AlGa₂P₃ (space group P3m1, no. 156) / DFT-r2SCAN / a-axis length: 3.859 Å / c-axis lattice parameter: 9.450 Å / density: 3.533 g/cm3 / average distance from each atom to its closest neighbor: 2.361 Å / min. Al–1NN distance: 2.362 Å / longest center-to-vertex distance in the Al coordination polyhedron: 2.366 Å
Pt₃HfS₈ (space group P3̄m1, no. 164), -1.5% isotropic strain within the (0001) plane / r²SCAN+D3(BJ) / a-axis length: 3.513 Å / c-axis lattice parameter: 21.70 Å / density: 7.305 g/cm3 / average distance from each atom to its closest neighbor: 2.413 Å / min. Pt–1NN distance: 2.377 Å / longest center-to-vertex distance in the Pt coordination polyhedron: 2.382 Å
ZnRu₂W (space group Fm3̄m, no. 225), at a pressure of 2.5 GPa / DFT-r2SCAN / a-axis length: 6.060 Å / density: 13.47 g/cm3 / average distance from each atom to its closest neighbor: 2.624 Å / min. W–1NN distance: 2.624 Å / longest center-to-vertex distance in the W coordination polyhedron: 2.624 Å / relative volume variation: -0.871 %
Ga₂CuAgO₄ (space group P6̄m2, no. 187) / DFT-r2SCAN / a-axis length: 2.976 Å / c-axis lattice parameter: 11.92 Å / density: 6.808 g/cm3 / average distance from each atom to its closest neighbor: 1.951 Å
TiSn₄S₄Se₆ (space group P3m1, no. 156) / r²SCAN+D3(BJ) / a-axis length: 3.714 Å / c-axis lattice parameter: 30.38 Å / density: 5.147 g/cm3 / average distance from each atom to its closest neighbor: 2.610 Å / min. Sn–1NN distance: 2.588 Å / longest center-to-vertex distance in the Sn coordination polyhedron: 2.681 Å
FeAs₂O (space group Pmc2₁, no. 26), -2.4% uniaxial deformation along [100] / r²SCAN+D3(BJ) / a-axis length: 3.416 Å / unit-cell parameter b: 7.439 Å / c-axis lattice parameter: 5.935 Å / density: 4.882 g/cm3 / average distance from each atom to its closest neighbor: 2.017 Å / min. O–1NN distance: 1.868 Å
RbPBr6 (space group C2/m) / DFT-HSE06 / a-axis length: 11.19 Å / unit-cell parameter b: 8.035 Å / c-axis lattice parameter: 8.461 Å / density: 3.301 g/cm3 / average distance from each atom to its closest neighbor: 2.506 Å / conventional unit-cell parameter β: 128.0 degrees
Si₃CSn₂ (space group Imm2, no. 44) / DFT-r2SCAN / a-axis length: 3.805 Å / unit-cell parameter b: 3.913 Å / c-axis lattice parameter: 16.65 Å / density: 4.470 g/cm3 / average distance from each atom to its closest neighbor: 2.316 Å / min. C–1NN distance: 2.109 Å
SnGe (space group P4/nmm) / DFT-PBEsol / a-axis length: 3.363 Å / c-axis lattice parameter: 7.903 Å / density: 7.111 g/cm3 / average distance from each atom to its closest neighbor: 2.958 Å
scheelite-type scandium vanadate / DFT-r2SCAN / a-axis length: 4.865 Å / c-axis lattice parameter: 10.63 Å / density: 4.221 g/cm3 / average distance from each atom to its closest neighbor: 1.809 Å [measured: ScVO4 (I41/amd): density = 3600 kg/m³]
tetragonal barium peroxide / DFT-HSE06 / a-axis length: 3.805 Å / c-axis lattice parameter: 6.857 Å / density: 5.666 g/cm3 / average distance from each atom to its closest neighbor: 1.877 Å / min. Ba–1NN distance: 2.694 Å / longest center-to-vertex distance in the Ba coordination polyhedron: 2.789 Å [measured: a = 3.807, c = 6.83 Å, density = 5.43 g/cm³ (tetragonal)]
LuLi₂O₆Br (space group R3̄, no. 148), at a pressure of 8 GPa / DFT-r2SCAN / a-axis length: 4.888 Å / c-axis lattice parameter: 14.38 Å / density: 6.105 g/cm3 / average distance from each atom to its closest neighbor: 1.830 Å / average Br-site bond length (6 nearest neighbors): 1.764 Å
chalcopyrite AgAlS2 (space group I-42d) / DFT-r2SCAN / a-axis length: 5.730 Å / c-axis lattice parameter: 10.35 Å / density: 3.891 g/cm3 / average distance from each atom to its closest neighbor: 2.336 Å / min. Al–1NN distance: 2.259 Å / longest center-to-vertex distance in the Al coordination polyhedron: 2.259 Å [measured: a = 5.7, c = 10.26 Å (chalcopyrite, 298 K), density = 3.94 g/cm³ (chalcopyrite)]
InLuY₂Mg₂ (space group P3̄m1, no. 164), +0.75% isotropic strain within the (0001) plane / DFT-r2SCAN / a-axis length: 5.339 Å / c-axis lattice parameter: 6.482 Å / density: 5.357 g/cm3 / average distance from each atom to its closest neighbor: 3.168 Å / min. Mg–1NN distance: 3.132 Å / longest center-to-vertex distance in the Mg coordination polyhedron: 3.805 Å
Al₂BAs₃ (space group P3m1, no. 156) / DFT-r2SCAN / a-axis length: 3.814 Å / c-axis lattice parameter: 9.479 Å / density: 4.027 g/cm3 / average distance from each atom to its closest neighbor: 2.270 Å / min. B–1NN distance: 2.078 Å / longest center-to-vertex distance in the B coordination polyhedron: 2.297 Å
CaZn2AlSi (space group Imm2) / DFT-r2SCAN / a-axis length: 4.046 Å / unit-cell parameter b: 4.123 Å / c-axis lattice parameter: 10.92 Å / density: 4.116 g/cm3 / average distance from each atom to its closest neighbor: 2.602 Å
hexagonal SnFe₃, +1.2% isotropic strain within the (0001) plane / DFT-r2SCAN / a-axis length: 5.548 Å / c-axis lattice parameter: 4.320 Å / density: 8.255 g/cm3 / average distance from each atom to its closest neighbor: 2.561 Å / min. Sn–1NN distance: 2.779 Å / longest center-to-vertex distance in the Sn coordination polyhedron: 2.791 Å [measured: unstrained SnFe3 (P63/mmc): a = 5.462, c = 4.349 Å (powder XRD)]
CdNi₂Ba (space group R3̄m, no. 166) / DFT-r2SCAN / a-axis length: 4.435 Å / c-axis lattice parameter: 16.12 Å / density: 6.661 g/cm3 / average distance from each atom to its closest neighbor: 2.652 Å
CGe₂Si₅ (space group P3m1, no. 156) / DFT-r2SCAN / a-axis length: 3.713 Å / c-axis lattice parameter: 12.37 Å / density: 3.348 g/cm3 / average distance from each atom to its closest neighbor: 2.226 Å / min. C–1NN distance: 2.016 Å / longest center-to-vertex distance in the C coordination polyhedron: 2.227 Å
GaCo₂Nb (space group I4/mmm, no. 139) / DFT-r2SCAN / a-axis length: 4.189 Å / c-axis lattice parameter: 5.922 Å / density: 8.963 g/cm3 / average distance from each atom to its closest neighbor: 2.565 Å / average distance between Nb and its 8 nearest neighbours: 2.565 Å
IrLiRb₂Br₆ (space group P3̄m1, no. 164), +2.4% isotropic strain within the (112̄0) plane / DFT-r2SCAN / a-axis length: 7.515 Å / c-axis lattice parameter: 6.597 Å / density: 4.444 g/cm3 / average distance from each atom to its closest neighbor: 2.749 Å / min. Br–1NN distance: 2.513 Å / longest center-to-vertex distance in the Br coordination polyhedron: 2.746 Å
trigonal selenium (space group P3₁21, no. 152), +0.8% isotropic strain within the (112̄0) plane / r²SCAN+D3(BJ) (remark: doubtful: two programs disagree under rev-vdW-DF2) / a-axis length: 4.331 Å [measured: unstrained Se (trigonal (A8), P3121): a = 4.364, c = 4.959 Å]
CuPN₂ (space group I4̄2d, no. 122) / DFT-r2SCAN / a-axis length: 4.461 Å / c-axis lattice parameter: 7.692 Å / density: 5.318 g/cm3 / average distance from each atom to its closest neighbor: 1.760 Å / min. P–1NN distance: 1.648 Å / longest center-to-vertex distance in the P coordination polyhedron: 1.648 Å [measured: a = 4.503, c = 7.616 Å (powder X-ray diffraction)]
RhTi₂ (space group I4/mmm, no. 139), -2% uniaxial deformation along [001] / DFT-r2SCAN / a-axis length: 3.067 Å / c-axis lattice parameter: 9.610 Å / density: 7.296 g/cm3 / average distance from each atom to its closest neighbor: 2.669 Å / min. Ti–1NN distance: 2.669 Å / longest center-to-vertex distance in the Ti coordination polyhedron: 3.249 Å [measured: unstrained RhTi2 (MoSi2 type, I4/mmm): a = 3.078, c = 9.882 Å; unstrained RhTi2 (phase not stated): density = 6.76 g/cm³]
Ga₃In₃Sb₂P₄ (space group Cm, no. 8) / DFT-r2SCAN / a-axis length: 15.59 Å / unit-cell parameter b: 4.152 Å / c-axis lattice parameter: 9.834 Å / density: 4.990 g/cm3 / average distance from each atom to its closest neighbor: 2.473 Å / conventional unit-cell parameter β: 105.6 degrees
InAgAt₄ (space group I4̄, no. 82), +1.6% isotropic strain within the (001) plane / DFT-r2SCAN / a-axis length: 6.780 Å / c-axis lattice parameter: 12.22 Å / density: 6.280 g/cm3 / average distance from each atom to its closest neighbor: 2.864 Å / min. In–1NN distance: 2.850 Å / longest center-to-vertex distance in the In coordination polyhedron: 2.850 Å
Pb₃BaS₄ (space group Cmmm, no. 65) / DFT-r2SCAN / a-axis length: 8.615 Å / unit-cell parameter b: 12.17 Å / c-axis lattice parameter: 4.310 Å / density: 6.520 g/cm3 / average distance from each atom to its closest neighbor: 3.017 Å / min. Pb–1NN distance: 2.988 Å
BaSiN₂ (space group I4̄2d, no. 122), +2.4% isotropic strain within the (110) plane / DFT-r2SCAN / a-axis length: 5.516 Å / c-axis lattice parameter: 7.747 Å / density: 5.458 g/cm3 / average distance from each atom to its closest neighbor: 2.013 Å / min. Ba–1NN distance: 2.805 Å / longest center-to-vertex distance in the Ba coordination polyhedron: 2.875 Å
Zn₃Mg₂Se₅ (space group I4̄m2, no. 119) / DFT-r2SCAN / a-axis length: 4.078 Å / c-axis lattice parameter: 29.01 Å / density: 4.403 g/cm3 / average distance from each atom to its closest neighbor: 2.485 Å
Zn₆Se₂TeS₃ (space group P1, no. 1) / DFT-PBEsol / a-axis length: 6.809 Å / unit-cell parameter b: 6.816 Å / c-axis lattice parameter: 6.818 Å / density: 4.971 g/cm3 / average distance from each atom to its closest neighbor: 2.364 Å
Sc3CuIn3Si2 (space group P-62m) / DFT-r2SCAN / a-axis length: 7.077 Å / c-axis lattice parameter: 3.977 Å / density: 5.765 g/cm3 / average distance from each atom to its closest neighbor: 2.738 Å
ZnLiCsO₂ (space group I4̄m2, no. 119) / DFT-r2SCAN / a-axis length: 3.569 Å / c-axis lattice parameter: 11.93 Å / density: 5.185 g/cm3 / average distance from each atom to its closest neighbor: 2.253 Å / average distance between Cs and its 22 nearest neighbours: 3.456 Å